First-principles data

La6GeSb2 (Amm2) was studied in PBEsol, where its cell volume per atom equals 30 Å³/atom. Within r2SCAN, TaW₆Al (P4/mmm) is found to have a cell volume per atom of 16 Å³/atom. Within SevenNet-l3i5 (machine-learned potential), B2 TiPt (Pm-3m) is found to have a cell volume per atom of 16 Å³/atom. In experiments on it, the volume is 16.26 Å³/atom (diffraction). Cu2ZnSnSe2Te2 (C2) (+0.75% uniaxial strain along [001]) was studied in PET-MAD-S 1.6 (machine-learned potential), where its cell volume per atom equals 26 Å³/atom. LiMgFeO₃ (Imm2) was studied in rigid-ion Morse (force field), where its cell volume per atom equals 9 Å³/atom. Na₂PbI₄ (Imma) was studied in PBEsol, where its cell volume per atom equals 37 Å³/atom. In₅N₂Sb₃ (Imm2) (uniaxial strain ε = +1.6% along [010]) was studied in PBEsol, where its cell volume per atom equals 23 Å³/atom. Ba₂Bi₂O₇ (C2/m) was studied in r2SCAN, where its cell volume per atom equals 22 Å³/atom.